Simulation summary

HgZnTe2 [R3m] by WC → computed direct gap E_g,dir 0.275 eV
triclinic hafnium zirconium oxide (HfZr3O8) [#1], biaxially strained by -3% in the (001) plane by PBE → V/N 11.6 A^3/atom
tetragonal strontium magnesium lead oxide (Sr2MgPb2O7) [#113] by PBE+D3(BJ) → CBM effective mass 0.38 m0
tetragonal barium titanium niobium oxide (Ba2TiNbO6) [#123], constrained to the Sr2TiNbO6 lattice by PBE → average DOS within approximately ±0.2 eV of the Fermi level 0.187 states/eV per atom
rock-salt TiN [#225] by PBE (remark: without LO-TO splitting) → highest-frequency Γ mode without LO–TO splitting 507 cm⁻¹
cubic Ba2TiSiO6 [#225] by rigid-ion Morse (force field) → elastic stiffness coefficient c11 167.5 GPa, elastic stiffness coefficient c12 185.9 GPa, elastic stiffness coefficient c44 156.8 GPa
TaNb3N4 [Pmm2] by r2SCAN (remark: doubtful) → hole effective mass (harmonic mean over directions) 0.232 m0
trigonal TaNF [#156] by r2SCAN+rVV10 → average DOS within approximately ±0.2 eV of the Fermi level 0.824 states/eV per atom, avg. Fermi velocity v_F 2.290 10⁵ m/s
monoclinic Fe-Co-Pt compound FeCoPt [#12], biaxially strained by +1% in the (100) plane by PBEsol → total magnetic moment per atom 1.59 Bohr magnetons per atom
orthorhombic lead zirconium oxide (PbZrO3) [#38], +2% [010] uniaxial strain, lateral dimensions fixed by PBEsol → hole effective mass (harmonic mean over directions) 0.587 m0
tetragonal Ti-Co-Cu compound Ti2CoCu [#123] by PBEsol → lattice parameter a 2.922 angstrom, cell length c 6.226 angstrom, D_calc 6.816 g/cm3, average nearest-neighbor distance 2.565 angstrom, distance from copper to the closest atom in its first coordination shell 2.634 angstrom, distance from Cu to its farthest first-shell neighbor 3.113 angstrom
trigonal TaSi3C4 [#156] by PBEsol → V/N 11.3 A^3/atom
Mg2In2O5 [P63/mmc] by MACE-MPA-0 (machine-learned potential) → E_f -2.12 eV atom⁻¹
monoclinic titanium tantalum platinum silicide (TiTaPt2Si4) [#10] by PBE → E_f -0.52 eV atom⁻¹
cadmium nickel bromide (CdNi2Br6), freestanding sheet by HSE06 → VBM depth below vacuum 7.41 eV
trigonal Al3P2As [#156], biaxially strained by -0.8% in the (0001) plane by GFN1-xTB (tight binding) → strain energy per atom 1.298 meV atom⁻¹, average of the two in-plane principal stresses (tension taken as positive) -1.233 GPa
orthorhombic Li-Mg compound Li2Mg [#63], constrained to the Li2In lattice by r2SCAN → bulk modulus K 29 GPa
Ag6Cr2O8BrCl [P4mm], -3% uniaxial strain along [100] by LDA → strain energy per atom 2.364 meV atom⁻¹, uniaxial stress σ (positive in tension) -1.736 GPa
CaPd2PAs [P4mm] by SevenNet-l3i5 (machine-learned potential) → V/N 18.4 A^3/atom
NbGa3 [I4/mmm] by PBE → V/N 16.1 A^3/atom [experiment: volume = 15.69 Å³/atom (diffraction)]
CsCl-type LaHg [#221] by PBE → elastic stiffness coefficient c44 24.31 GPa, Poisson's ratio (Hill) 0.353, speed of sound (longitudinal, polycrystalline) 2.757 km/s, transverse elastic wave velocity in the polycrystal 1.314 km/s, Θ_D (elastic) 141.5 K
tetragonal hafnium chromium nitride (Hf2Cr3N5) [#139] by PET-OMat-S (machine-learned potential) (remark: not the ground state) → arithmetic mean of the Voigt and Reuss shear moduli 116.5 GPa, isotropic Young's modulus in the Voigt–Reuss–Hill (VRH) scheme 292.7 GPa, elastic stiffness coefficient c11 374.7 GPa, elastic stiffness coefficient c12 118.9 GPa, elastic stiffness coefficient c13 100.2 GPa, elastic stiffness coefficient c33 416.7 GPa
FeRu [Pm-3m] by PBE → average DOS within approximately ±0.4 eV of the Fermi level 0.944 states/eV per atom, largest local magnetic moment (spin contribution) 2.507 μB
rhombohedral aluminum scandium nitride (AlSc4N5) [#166] by PET-OMAD-S (machine-learned potential) → arithmetic mean of the Voigt and Reuss shear moduli 154.5 GPa, isotropic Young's modulus in the Voigt–Reuss–Hill (VRH) scheme 371.6 GPa, elastic stiffness coefficient c11 427.8 GPa, elastic stiffness coefficient c12 104.5 GPa, elastic stiffness coefficient c13 93.50 GPa, elastic stiffness coefficient c33 437.4 GPa